Formula & Symmetry & Case & lab value & Functional & Result \\
\hline
hafnium silicate & P-3m1 & - & HfSiO4 (I41/amd): volume = 10.73 Å³/atom (diffraction) & MACE-MPA-0 (machine-learned potential) & volume per atom 22.9 Å3/atom \\
GaInO3 & I4/mcm & pressure: 5 GPa & GaInO3 (β-Ga2O3 type, C2/m) at ambient pressure: band gap = 3.3 eV (approximate) & PBE+D3(BJ) & theoretical VBM–CBM gap 0.60 eV \\
dimolybdenum nitride & R-3m & - & - & DFT-LDA & density of states within about 0.2 eV of the Fermi energy 0.559 states/eV per atom; Fermi velocity averaged over the Fermi surface 4.223 10⁵ m/s \\
HfNbCN & R3m & -1.5% uniaxial strain along [0001], other dimensions held & - & PET-MAD-S 1.6 (machine-learned potential) & ΔE vs. the undeformed cell 3.511 meV per atom; uniaxial stress (tension positive) -6.526 GPa \\
NbWIr6 & P-6m2 & -1% uniaxial strain along [0001] & - & DFT (PBEsol) & density of states within about 0.2 eV of the Fermi energy 0.432 states/eV per atom; ΔE vs. the undeformed cell 2.965 meV per atom; uniaxial stress (tension positive) -6.325 GPa \\
ordered RbI0.5Br0.5 & P4/mmm & - & - & HSE06 hybrid DFT & theoretical VBM–CBM gap 4.28 eV \\
diruthenium phosphide & Fm-3m & - & - & PET-OMat-S (machine-learned potential) & lowest zone-centre optic mode frequency (negative when imaginary) 187.8 cm-1 \\
B2 AgCd & - & - & volume = 18.46 Å³/atom (diffraction) & DFT (PBEsol) & volume per atom 18.1 Å3/atom \\